Crystal & Symmetry & Case & Method & Remark & Result & experimental value \\
\hline
RaSrBr$_{4}$ & R$\bar{3}$m, No. 166 & Y-for-Sr substitution, 1-in-4 replacement & PBE0 & - & theoretical widest gap near the Fermi level 4.139 eV; net spin moment of the cell 1 μB; largest spin moment on one atom 0.650 μB & - \\
Ga$_{4}$Se$_{3}$S & Pmn2$_{1}$, No. 31 & - & DFT (LDA) & - & theoretical widest gap near the Fermi level 0.856 eV; theoretical gap between filled and empty levels 0.856 eV & - \\
B$_{4}$PAs$_{2}$Sb & Pmm2, No. 25 & N-for-P substitution, 1-in-8 replacement & DD-RSH-CAM & - & theoretical widest gap near the Fermi level 1.174 eV; theoretical gap between filled and empty levels 1.174 eV & - \\
Mg$_{3}$GaAlN$_{4}$ & Cc, No. 9 & neutral Ga-on-Al antisite defect, 36-atom supercell & AM05 & - & theoretical widest gap near the Fermi level 2.082 eV; theoretical gap between filled and empty levels 2.082 eV & - \\
LiFeCl$_{4}$ & I$\bar{4}$, No. 82 & Pb-for-Li substitution, 1-in-5 replacement & DFT (r2SCAN) & - & theoretical widest gap near the Fermi level 1.819 eV; theoretical gap between filled and empty levels 0.000 eV & - \\
Ga$_{2}$Se$_{2}$Te & I4$_{1}$md, No. 109 & Al-for-Ga substitution, with 12.5% aluminum & DD-RSH-CAM & - & theoretical widest gap near the Fermi level 2.953 eV; theoretical gap between filled and empty levels 2.953 eV & - \\
ilmenite-type ZnSnO$_{3}$ & - & Na-for-Zn substitution, 1-in-8 replacement & BEEF-vdW & - & theoretical widest gap near the Fermi level 1.857 eV; theoretical gap between filled and empty levels 0.000 eV & undoped ZnSnO3 (R-3): band gap = 3.7 eV (powder, optical absorption) \\
InAsS3 & - & neutral S vacancy (next to 1 As and 2 In) in a sheet, 20-atom cell & hybrid DFT (HSE06) & - & theoretical widest gap near the Fermi level 1.440 eV; theoretical gap between filled and empty levels 1.440 eV & - \\
SrHfO$_{3}$ & R$\bar{3}$, No. 148 & - & DFT (LDA) & - & theoretical widest gap near the Fermi level 4.506 eV; theoretical gap between filled and empty levels 4.506 eV & SrHfO3 (cubic perovskite, Pm-3m): band gap = 6.1 eV \\
MgCd$_{3}$SeTe$_{3}$ & Pmm2, No. 25 & - & MS1 & - & theoretical widest gap near the Fermi level 1.190 eV; theoretical gap between filled and empty levels 1.190 eV & - \\
ScIn$_{2}$AlN$_{4}$ & R3m, No. 160 & - & hybrid DFT (HSE06) & - & theoretical widest gap near the Fermi level 2.781 eV; theoretical gap between filled and empty levels 2.781 eV & - \\
KLiRhF6 & P312 & - & DFT (r2SCAN) & - & theoretical widest gap near the Fermi level 2.242 eV; theoretical gap between filled and empty levels 0.378 eV & - \\
Cs2CuBrCl6 & I4/mmm & I substituting for Br, 1 in 4 & hybrid DFT (HSE06) & - & theoretical widest gap near the Fermi level 1.432 eV & - \\
Pd3ZnO6 & Cmmm & - & r²SCAN+D3(BJ) & - & theoretical widest gap near the Fermi level 0.287 eV; theoretical gap between filled and empty levels 0.287 eV & - \\
Tl5HgNb2S8 & C2 & close pair & r²SCANh & - & theoretical widest gap near the Fermi level 2.052 eV; theoretical gap between filled and empty levels 2.052 eV & - \\
TlHgCl$_{3}$ & Pnma, No. 62 & Pb-for-Tl substitution, 1-in-8 replacement & r²SCAN+SOC & - & theoretical widest gap near the Fermi level 1.932 eV; theoretical gap between filled and empty levels 0.000 eV & undoped TlHgCl3 (Pnma): band gap = 2.74 eV (single crystal, 292 K, optical absorption edge) \\
Ba$_{3}$Hf$_{2}$ZrO$_{9}$ & P$\bar{3}$m1, No. 164 & Bi-for-Hf substitution, 1-in-6 replacement & PBE0 & doubtful & theoretical widest gap near the Fermi level 2.038 eV & - \\
Ni$_{3}$V$_{2}$O$_{8}$ & Cmce, No. 64 & Nb-for-vanadium substitution, 1-in-4 replacement & hybrid DFT (HSE06) & - & theoretical widest gap near the Fermi level 3.514 eV; theoretical gap between filled and empty levels 3.514 eV; net spin moment of the cell 12 μB; largest spin moment on one atom 1.728 μB & undoped Ni3V2O8 (Kagome staircase, Cmce): band gap = 2.29 eV (single crystal, 300 K, optical absorption) \\
KFeCr$_{2}$O$_{8}$ & C2/m, No. 12 & - & r²SCAN+rVV10 & not the ground state & theoretical widest gap near the Fermi level 1.232 eV; theoretical gap between filled and empty levels 1.232 eV & - \\
In$_{3}$AlP$_{2}$Sb$_{2}$ & Amm2, No. 38 & neutral P-on-Sb antisite defect (next to 4 In), 32-atom supercell & hybrid DFT (HSE06) & - & theoretical widest gap near the Fermi level 0.685 eV; theoretical gap between filled and empty levels 0.685 eV & - \\
WMoSSe$_{3}$ & - & ultrathin sheet & HSE06+SOC & - & theoretical widest gap near the Fermi level 1.867 eV; theoretical gap between filled and empty levels 1.867 eV & - \\
monoclinic ZnWO$_{4}$ & - & Ir-for-Zn substitution, 1-in-4 replacement & hybrid DFT (HSE06) & doubtful & theoretical widest gap near the Fermi level 2.043 eV; net spin moment of the cell 0.250 μB; largest spin moment on one atom 0.100 μB & - \\
CaGeO$_{3}$ wollastonite & P$\bar{1}$, No. 2 & - & DFT (LDA) & - & theoretical widest gap near the Fermi level 3.549 eV; theoretical gap between filled and empty levels 3.549 eV & - \\
Ba3GeO5 & P-43m & Ca substituting for Ba, 1 in 12 & r²SCANh & - & theoretical widest gap near the Fermi level 3.506 eV; theoretical gap between filled and empty levels 3.506 eV & - \\